formula; space group; system; functional; average volume per atom [Å³/atom]; measured
intermetallic Mn2Pt3Ni3; P4mm; -; PET-OMat-S (machine-learned potential); 13.3; -
silica; P6_222; uniaxially strained by +1% along [0001]; PET-MAD-S 1.6 (machine-learned potential); 13.7; unstrained SiO2 (P6222): volume = 13.23 Å³/atom (diffraction)